formula & symmetry & system & lab value & theory & remark & result \\
\hline
FePdNi & I4mm & - & - & DFT (r2SCAN) & - & DOS within ~0.4 eV of E$_F$ 0.723 states/eV per atom; spin polarization ratio near the Fermi energy -59.41 %; maximum atom-resolved spin moment 3.187 μB \\
CaY2Rh9 & C2/m & neutral C interstitial, 36-atom cell & - & DFT (r2SCAN) & - & DOS within ~0.4 eV of E$_F$ 0.873 states/eV per atom \\
silica & P1 & - & volume 14.74 Å³/atom (diffraction) & SevenNet-0 (machine-learned potential) & - & volume 18 Å³/atom \\
Cd$_3$Hg$_2$STe$_4$ & R3m & - & - & PET-OMat-S (machine-learned potential) & without LO-TO splitting & maximum zone-center phonon frequency (no LO-TO splitting) 227 1/cm \\
Pd4Au3 & Immm & (110) surface, 11.4 Å film & - & hybrid DFT (HSE06) & - & work function Φ 5.4 eV \\
Al$_2$Se$_5$ & C2/m & neutral aluminum vacancy, 42-atom host supercell & - & r2SCAN+D3(BJ) & doubtful: the moment doesn't fit the electron count, so bands are partly filled on this k-mesh & calculated maximum gap around the Fermi energy 1.372 eV; calculated electronic gap between occupied and empty levels 0.000 eV \\
Ti$_3$Pt$_2$NiGe$_3$ & Imm2 & indium replacing germanium (next to 2 Ni, 2 Pt and 6 Ti), 1 of 12 replaced & - & r2SCAN+rVV10+SOC & doubtful: it includes the strain energy of another functional's geometry & substitutional energy 1.4 eV \\
Sr4YSe5 & I4/m & Zr substituting for Sr, 1 in 16 & - & N12 & - & substitutional energy 2.3 eV \\
Ca$_4$ZnAl(110) slab & P4/mmm & slab thickness = 13.0 Å & - & OFR2 & doubtful: it includes the strain energy of another functional's geometry & surface energy 0.6 J m-2 \\
BaO$_6$Se$_2$Sr & R$\bar{3}$, rhombohedral & neutral hydrogen in an interstitial position (H$_{\mathrm{i}}$), 30-atom supercell, referenced to the pure elements & - & hybrid DFT (HSE06) & - & ΔE$_f$ 0.6 eV \\
TiV$_2$MoSi$_2$ & Pm & - & - & DFT (r2SCAN) & - & volume 14 Å³/atom \\
TiMn2Pt & P4/mmm & neutral Pt vacancy, 32-atom cell & - & r2SCAN+rVV10 & - & DOS within ~0.4 eV of E$_F$ 0.863 states/eV per atom; spin polarization ratio near the Fermi energy 7.34 %; total spin moment m$_s$ of the cell 1.549 μB; maximum atom-resolved spin moment 3.886 μB \\
LuCuPbSe$_3$ & Cmcm & cadmium replacing lutetium, 1 of 6 replaced & - & r2SCAN+rVV10 & doubtful: it includes the strain energy of another functional's geometry & substitutional energy 4.5 eV \\
RbNaPtF6 & P312 & - & - & hybrid DFT (HSE06) & - & calculated maximum gap around the Fermi energy 5.006 eV; calculated electronic gap between occupied and empty levels 5.006 eV \\
Ca$_2$PbI$_6$ & P$\bar{3}$1m & two-dimensional crystal, 3-layer stack & - & HSE06+D3 & - & calculated smallest direct gap 4.139 eV \\
IrGe(110) slab & Pnma & slab thickness = 6.0 Å & - & HSE03 & - & work function Φ 4.7 eV \\
PdAu2Cu4Sn5 & P3m1 & - & - & DFT (r2SCAN) & - & DOS within ~0.4 eV of E$_F$ 0.394 states/eV per atom \\
Hg$_3$Zn$_3$SeTe$_5$ & Pm & gallium replacing mercury (site 3 of 3), 1 of 6 replaced & - & r2SCAN+D3(BJ)-ATM & doubtful & substitutional energy 0.4 eV \\
Pt$_4$S$_4$Se$_3$Te & Pm & bismuth replacing sulfur (site 3 of 4), 1 of 8 replaced & - & PET-OMat-S (machine-learned potential) & doubtful: it includes the strain energy of another functional's geometry & substitutional energy 0.4 eV \\
CuAuSn(110) slab & F$\bar{4}$3m & slab thickness = 8.6 Å & - & DFT-PBEsol & - & surface energy 0.9 J m-2 \\
Sc6Au5Ga & C2/m & neutral Au vacancy (12-fold site), 36-atom cell & - & DFT (r2SCAN) & - & average displacement of first-nearest-neighbor atoms away from the defect site -0.028 Å; largest displacement of a host atom 0.203 Å \\
Zr$_4$SnPN$_2$ & P$\bar{6}$m2 & - & - & SevenNet-0 (machine-learned potential) & without LO-TO splitting & maximum zone-center phonon frequency (no LO-TO splitting) 399 1/cm \\
Cs6AlSb3 & P21/m & (010) surface, 6.4 Å film & - & DFT (r2SCAN) & - & mean nearest-neighbour distance 3.270 Å; geometric slab thickness excluding atomic radii 4.374 Å; minimum nearest-neighbour distance 2.614 Å \\
Ba$_4$PdAg$_3$ & Pmm2 & indium replacing palladium, 1 of 4 replaced & - & TM & doubtful: it includes the strain energy of another functional's geometry & substitutional energy 0.1 eV \\